Computed values

crystal & space group & functional & remark & volume per atom [Å^3/atom] & observed \\
\hline
trigonal yttrium trifluoride & P$\bar{3}$c1, No. 165 & SevenNet-l3i5 (machine-learned potential) & - & 12 & YF3 (Pnma): volume 11.96 Å³/atom (diffraction) \\
orthorhombic Mg$_2$RaS$_3$ & Immm, No. 71 & PET-MAD-S 1.6 (machine-learned potential) & - & 24 & - \\
orthorhombic CaCs$_2$I$_3$Cl & Immm, No. 71 & PET-MAD-S 1.6 (machine-learned potential) & - & 47 & - \\
triclinic In$_2$AuAgMg$_2$Te$_6$ & P1, No. 1 & DFT-r2SCAN & - & 34 & - \\
cubic lithium hexahydridoplatinate(IV) & Fm$\bar{3}$m, No. 225 & DFT-HSE06 & - & 8 & - \\
monoclinic Bi$_3$Pd$_2$Sr$_2$ & C2/m, No. 12 & PET-MAD-S 1.6 (machine-learned potential) & - & 28 & - \\
pyrite-type palladium dinitride & - & DFT-r2SCAN & - & 11 & - \\
orthorhombic RuNb$_3$ & Immm, No. 71 & PET-OMat-S (machine-learned potential) & - & 17 & - \\
trigonal YLi$_3$As$_2$ & P$\bar{3}$m1, No. 164 & DFT-HSE06 & - & 17 & - \\
monoclinic In$_2$B$_2$As$_3$Sb & Cm, No. 8 & MACE-MPA-0 (machine-learned potential) & doubtful: it relaxed to a cell whose proportions differ from the given one's by over 8% & 22 & - \\
orthorhombic ordered Cd$_{0.2}$Hg$_{0.8}$S$_{0.2}$Se$_{0.8}$ & Imm2, No. 44 & PET-OMat-S (machine-learned potential) & - & 30 & - \\
hexagonal CuPdLa$_2$Ge$_2$ & P$\bar{6}$m2, No. 187 & PET-OMat-S (machine-learned potential) & - & 23 & - \\
tetragonal ordered Mg$_{0.5}$Hg$_{0.5}$SiP$_2$ & I$\bar{4}$, No. 82 & r2SCAN0 & - & 21 & - \\
orthorhombic SnCdRbCsTe$_4$ & I222, No. 23 & DFT-HSE06 & - & 39 & - \\
orthorhombic Al$_2$CoRu & Cmmm, No. 65 & PET-OMat-S (machine-learned potential) & - & 13 & - \\
tetragonal Pd$_4$Mo$_4$WV$_7$ & I4mm, No. 107 & PET-MAD-S 1.6 (machine-learned potential) & - & 15 & - \\
tetragonal Nb$_2$HfN & P4/nmm, No. 129 & DFT-PBEsol & - & 15 & - \\
orthorhombic Ti$_2$MgO$_4$ & Cmcm, No. 63 & DFT-PBEsol & - & 10 & - \\
NbMo8 & I4/mmm & SevenNet-l3i5 (machine-learned potential) & - & 16 & - \\
orthorhombic CrZrV$_2$N$_4$ & Pmmm, No. 47 & PET-OMat-S (machine-learned potential) & - & 10 & - \\
orthorhombic Zn$_3$Ag$_4$Zr$_2$ & Fmmm, No. 69 & DFT-r2SCAN & - & 17 & - \\
antiperovskite Co$_3$InN & - & DFT-r2SCAN & - & 11 & - \\
rhombohedral NiBa$_2$Ge & R3m, No. 160 & DFT-PBEsol & - & 34 & - \\
Tl2CdTiO4 & I-4 & DFT (LDA) & - & 18 & - \\
orthorhombic ZnMg$_2$S$_2$Se & Cmc2$_1$, No. 36 & DFT-HSE06 & - & 23 & - \\
tetragonal Mn$_5$V$_4$Nb & P4/mmm, No. 123 & SevenNet-l3i5 (machine-learned potential) & - & 12 & - \\
orthorhombic VAg$_2$BaS$_4$ & I222, No. 23 & DFT-PBEsol & - & 22 & - \\
monoclinic SnZrO$_4$ & C2/c, No. 15 & r2SCAN+rVV10 & - & 11 & - \\
monoclinic Ir$_6$MnTi$_5$ & P2/m, No. 10 & MACE-MPA-0 (machine-learned potential) & not the ground state & 15 & - \\
orthorhombic Cu$_4$AgPtNi$_2$ & Pmm2, No. 25 & HSE03 & - & 13 & - \\
monoclinic EuSeS & Cm, No. 8 & DFT-PBEsol & - & 24 & - \\
Ta3Nb5Pb & Imm2 & DFT-PBEsol & - & 18 & - \\